Computed values

compound & symmetry & case & expt. & theory & remark & calculated energy gap [eV] \\
\hline
ordered Cu$_{2}$GeTe$_{0.5}$S$_{0.5}$Se$_{2}$ & No. 8 & 1 + 1 superlattice & - & HSEsol & - & 0.73 \\
NbSeS & No. 156 & 2 + 2 superlattice & - & DFT-LDA & - & 0.00 \\
Ti$_{4}$IrCu & No. 123 & - & - & HISS & - & 0.00 \\
Pb2SeS & R-3m & 1 + 1 superlattice & PbS0.5Se0.5 (alloy, Fm-3m): band gap = 0.33 eV (300 K) & GW (G0W0@PBEsol) & - & 0.79 \\
Sc2TaNbN4 & P3m1 & 3 + 3 superlattice & - & HSEsol+SOC & - & 0.33 \\
Ir$_{3}$Rh$_{3}$Sn$_{2}$ & No. 166 & 2 + 2 superlattice & - & r2SCAN meta-GGA & - & 0.00 \\
CdHgZn$_{4}$Se$_{2}$Te$_{4}$ & No. 21 & 1 + 1 superlattice & - & HISS & - & 0.74 \\
rhombohedral Cu$_{3}$K$_{2}$RbP$_{2}$ & R$\bar{3}$m & - & - & DD-r²SCANH & - & 2.48 \\
Rb$_{4}$ZnCdPbSn & No. 8 & - & - & DFT (PBEsol) & - & 0.24 \\
SnGeSi6 & I-4 & 3 + 3 superlattice & - & revPBE0 & - & 1.67 \\
PbSnTe$_{2}$ & No. 160 & - & - & DFT-LDA & - & 0.38 \\
CaPd2SnSi & I4mm & - & - & HSE06 hybrid DFT & - & 0.00 \\
Sc4CuAuZnAl & R3m & 1 + 1 superlattice & - & HSE06 hybrid DFT & - & 0.00 \\
Li$_{2}$Nb$_{2}$FeRuPb$_{2}$ & No. 115 & 1 + 1 superlattice & - & LC-ωPBE & doubtful: differences from other cells or methods may come from unequal k-meshes, smearings or other settings & 5.23 \\
NbTaCo$_{3}$Ag & No. 160 & - & - & r²SCAN+rVV10 & - & 0.00 \\
RhPtAg & No. 10 & 1 + 1 superlattice & - & HSE06 hybrid DFT & - & 0.00 \\